Calculated properties

Crystal  Space group  System  Method  Remark  Volume [Å3/atom]  measured
cubic Laves phase EuRh2  -  (001) plane strained biaxially by -1.2%  r²SCAN  -  18.0  unstrained EuRh2 (Fd-3m): volume = 17.73 Å³/atom (diffraction)
C5H4N2O3S2  P-1  (001) plane strained biaxially by -3.6%  PET-OMAD-S+D3(BJ) (machine-learned potential)  -  10.1  unstrained C5H4N2O3S2 (P-1): volume = 11.38 Å³/atom (293 K, diffraction)
CoPt2Ni9  P-3m1  (0001) plane strained biaxially by -0.5%  GGA-PBEsol  -  11.2  -
C16H12N2O8PtS4  P-1  under 2 GPa pressure  HSE06+D3(BJ)  doubtful: the cell isn't fully relaxed  10.2  C16H12N2O8PtS4 (P-1) at ambient pressure: volume = 11.49 Å³/atom (173 K, diffraction)
CoGe2  C2/m  (001) plane strained biaxially by +1%  r²SCAN  -  14.4  -
CaBAsO5  P3121  -  HSE  -  11.6  -
Pt3Te2  R32  -  r²SCAN  -  21.3  -
TiCl2  Fmm2  (010) plane strained biaxially by +1%  HSE06+D3  -  19.5  -
HgBr2  Cmc21  under 4.5 GPa pressure  SevenNet-l3i5+D3(BJ) (machine-learned potential)  -  26.0  HgBr2 (Cmc21) at ambient pressure: volume = 32.73 Å³/atom (diffraction)
kyanite (Al2SiO5)  -  uniaxial strain ∥ [010]: +3%  PET-OMat-S (machine-learned potential)  -  9.6  unstrained Al2SiO5 (P-1): volume = 9.17 Å³/atom (diffraction)
TiPtGe  P4/nmm  -  PET-OMat-S (machine-learned potential)  -  19.1  -
AgCuInTe3  Cm  -  GGA-PBEsol  -  29.6  -